Computed values

Crystal, Symmetry, System, Method, Remark, Result, experimental value
TaNb7C4N4, C2, -, MACE-MPA-0 (machine-learned potential), -, mean atomic volume 11 Å3/atom, -
MnSe, P63/mmc, +0.5% uniaxial strain along [0001], r²SCAN, without LO-TO splitting, highest optical phonon frequency at Γ 217 cm-1, -
anhydrite (CaSO4), Cmcm, "+1% biaxial strain in the (100) plane, other dimensions held", GGA-PBEsol, doubtful, hole effective mass mh* harmonically averaged over directions 3.617 m0, -
BaAlGa, P-6m2, -, vdW-DF2, -, ΔHf -0.5 eV per atom, -
TiNb2CN2, P3m1, -, r²SCAN, -, lattice parameter a 3.083 Å; c lattice constant 7.683 Å; calculated density 7.185 g/cm³; mean nearest-neighbour (NN) spacing 2.178 Å; shortest Nb nearest-neighbour distance 2.194 Å; maximum first-shell bond length around niobium 2.233 Å, -
Al2PAs, R3m, +1.5% uniaxial strain along [11-20], GGA-PBE, -, lowest ω_opt(Γ) (< 0 if imaginary) 89.58 cm-1, -
ordered Cd0.5Zn0.5S, P-4m2, -, r²SCAN, -, lowest ω_opt(Γ) (< 0 if imaginary) 71.29 cm-1, -
ordered Hg0.5Zn0.5Se, P3m1, pressurized to 1.5 GPa, HSE, -, computed Eg^dir 0.658 eV, -
Bi2FeScO6, R3, -, GGA-PBE, -, ΔHf -1.8 eV per atom, -
IrPt3Si4, Pm, -, SCAN, -, N(E) within ~0.2 eV of EF 0.221 states/eV per atom, -
PbSnPF, Amm2, pressurized to 4 GPa, GGA-PBEsol, -, computed VBM–CBM gap 0.0 eV, -
Li2HfWO6, C2, -, GGA-PBE, -, shortest O nearest-neighbour distance 1.920 Å; maximum first-shell bond length around oxygen 2.163 Å, -
WVS2Se2, P3m1, -, PBE+D3(BJ), -, mean atomic volume 18 Å3/atom, -
Sb3AsSe3, R3m, "ε = +2.4% along [1-100], all other strain components zero", r²SCAN+rVV10, -, strain-induced change in total energy 1.204 meV atom⁻¹; longitudinal stress in uniaxial tension (+) or compression (−) 0.520 GPa, -
HfTiAs2Br2, -, "2D slab, +2% in-plane biaxial strain", LAK, -, computed Eg^dir 1.801 eV, -
Ag2I3, R-3c, pressurized to 4 GPa, GGA-PBE, -, computed VBM–CBM gap 0.0 eV, -
Co3Ni5B4, Amm2, -, GGA-PBE, -, ΔHf -0.2 eV per atom, -
ZnSnO2, P4mm, pressurized to 2 GPa, HSE06@PBE, -, computed VBM–CBM gap 1.8 eV, -
Pd2Ge, P63/mmc, -, LAK, -, N(E) within ~0.2 eV of EF 0.459 states/eV per atom, -
t-HfO2, -, "biaxially strained by +2% in the (110) plane, cell otherwise fixed", HSE06@PBE, -, computed Eg^dir 6.502 eV, unstrained HfO2 (phase not stated): smallest direct gap 5.9 eV
LaCeAl2Sn2, P-6m2, -, GGA-PBEsol, doubtful, N(E) within ~0.4 eV of EF 1.253 states/eV per atom; degree of spin polarisation around EF 56.87 %, -
rhombohedral GeSe, R3m, -, RPBE, doubtful: it relaxed to a cell whose proportions differ from the given one's by over 8%; without LO-TO splitting, highest optical phonon frequency at Γ 177 cm-1, "GeSe (gamma, hexagonal layered, P63mc): highest zone-centre phonon 269 cm⁻¹ (Raman spectroscopy)"
PdNiSi2, Pmn21, -4.5% axial strain in the [010] direction, GGA-PBE, -, mean atomic volume 14 Å3/atom, -
ordered CdSe0.5Te0.5, P3m1, +1.5% isotropic strain within the (0001) plane, r²SCAN, without LO-TO splitting, highest optical phonon frequency at Γ 171 cm-1, -